Calculated properties

compound & symmetry & system & theory & result & measured \\
\hline
HHgOF & P212121 & Cd-on-Hg substitution, site fraction 1/8 & r²SCAN+D3(BJ) & calculated widest band gap in the vicinity of the Fermi level 1.614 eV; calculated highest occupied to lowest unoccupied eigenvalue gap 1.614 eV & - \\
K3CaHP2O8 & C2/m & - & HSE & calculated widest band gap in the vicinity of the Fermi level 6.796 eV; calculated highest occupied to lowest unoccupied eigenvalue gap 6.796 eV & - \\
3R delafossite YCuO2 & - & Rh-on-Cu substitution, 14.3% Rh doping & DD-RSH-CAM & calculated widest band gap in the vicinity of the Fermi level 3.822 eV; calculated highest occupied to lowest unoccupied eigenvalue gap 3.822 eV; net magnetic moment of the simulation cell (spin only) 2 μ_B & undoped YCuO2 (phase not stated): optical gap = 3.5 eV \\
ordered ZnS0.1Te0.9 & Cm & I-on-Te substitution (site 9 of 9), 11.1% I doping & vdW-DF3-opt1 & calculated widest band gap in the vicinity of the Fermi level 0.595 eV; calculated highest occupied to lowest unoccupied eigenvalue gap 0.000 eV & - \\
Al6As5Sb & R3 & - & LDA & calculated widest band gap in the vicinity of the Fermi level 1.255 eV; calculated highest occupied to lowest unoccupied eigenvalue gap 1.255 eV & - \\
GaS & R-3m & Sc-on-Ga substitution, site fraction 1/14 & DSH & calculated widest band gap in the vicinity of the Fermi level 2.439 eV; calculated highest occupied to lowest unoccupied eigenvalue gap 2.439 eV & GaS (3-layer polytype, R-3m): band gap = 2.55 eV (film, room-temperature photoluminescence) \\
Y3Ag4InS8 & C2/m & Cu-on-Ag substitution (site 1 of 3), site fraction 1/8 & vdW-DF3-opt1 & calculated widest band gap in the vicinity of the Fermi level 0.799 eV; calculated highest occupied to lowest unoccupied eigenvalue gap 0.799 eV & - \\
H4MnPO5F & P-1 & - & LDA+U & calculated widest band gap in the vicinity of the Fermi level 3.572 eV; calculated highest occupied to lowest unoccupied eigenvalue gap 3.572 eV & - \\
CaMgAsO4F & C2/c & P-on-O substitution (3-fold site), 4.17% P doping & HSE & calculated widest band gap in the vicinity of the Fermi level 2.110 eV; calculated highest occupied to lowest unoccupied eigenvalue gap 1.947 eV; net magnetic moment of the simulation cell (spin only) 1 μ_B; maximum site-projected spin moment 0.406 μ_B & - \\
geikielite (MgTiO3) & R-3 & - & PBEsol+SOC & calculated widest band gap in the vicinity of the Fermi level 3.542 eV; calculated highest occupied to lowest unoccupied eigenvalue gap 3.542 eV & band gap = 3.7 eV (298 K) \\
Sr2Cu2HfSe5 & C2/m & Co-on-Cu substitution, 25% Co doping & GW (G₀W₀@r²SCAN) & calculated widest band gap in the vicinity of the Fermi level 0.200 eV; calculated highest occupied to lowest unoccupied eigenvalue gap 0.200 eV & - \\
GeSi11 & C222 & - & LDA & calculated widest band gap in the vicinity of the Fermi level 0.548 eV; calculated highest occupied to lowest unoccupied eigenvalue gap 0.548 eV & - \\
Ca3Ga2P4 & C2/c & - & HISS & calculated widest band gap in the vicinity of the Fermi level 2.012 eV; calculated highest occupied to lowest unoccupied eigenvalue gap 2.012 eV & - \\
InGa3Al3Sb7 & Imm2 & neutral Al-on-Ga antisite (site 2 of 3), 28-atom cell & HSE & calculated widest band gap in the vicinity of the Fermi level 1.187 eV; calculated highest occupied to lowest unoccupied eigenvalue gap 1.187 eV & - \\
Sr4SnO6 & R-3c & - & HSE & calculated widest band gap in the vicinity of the Fermi level 4.725 eV; calculated highest occupied to lowest unoccupied eigenvalue gap 4.725 eV & - \\
CsCu3O2 & P-3m1 & - & optB88-vdW & calculated widest band gap in the vicinity of the Fermi level 1.508 eV; calculated highest occupied to lowest unoccupied eigenvalue gap 1.508 eV & - \\
In5AlAsSb5 & Cm & - & HSE & calculated widest band gap in the vicinity of the Fermi level 0.424 eV; calculated highest occupied to lowest unoccupied eigenvalue gap 0.424 eV & - \\
monoclinic InVO4 & C2/m & Ga-on-In substitution (site 2 of 2), site fraction 1/4 & HSE & calculated widest band gap in the vicinity of the Fermi level 4.622 eV; calculated highest occupied to lowest unoccupied eigenvalue gap 4.622 eV & - \\
KHg2AlS4 & I222 & - & DD-RSH-CAM & calculated widest band gap in the vicinity of the Fermi level 3.240 eV; calculated highest occupied to lowest unoccupied eigenvalue gap 3.240 eV & - \\
Ba2LaTaO6 & R-3 & - & optB86b-vdW & calculated widest band gap in the vicinity of the Fermi level 3.751 eV; calculated highest occupied to lowest unoccupied eigenvalue gap 3.751 eV & - \\
Na2CaGeBr6 & R3 & - & rev-vdW-DF2 & calculated widest band gap in the vicinity of the Fermi level 3.519 eV; calculated highest occupied to lowest unoccupied eigenvalue gap 3.519 eV & - \\
SnGe4S2Se3 & R3m & - & HSE & calculated widest band gap in the vicinity of the Fermi level 0.343 eV; calculated highest occupied to lowest unoccupied eigenvalue gap 0.343 eV & - \\
SnC2O4 & C2/c & Ge-on-Sn substitution, site fraction 1/6 & HSE & calculated widest band gap in the vicinity of the Fermi level 3.711 eV; calculated highest occupied to lowest unoccupied eigenvalue gap 3.711 eV & - \\
Ga4Al2P3As3 & Pm & - & GGA-PBEsol & calculated widest band gap in the vicinity of the Fermi level 1.121 eV; calculated highest occupied to lowest unoccupied eigenvalue gap 1.121 eV & - \\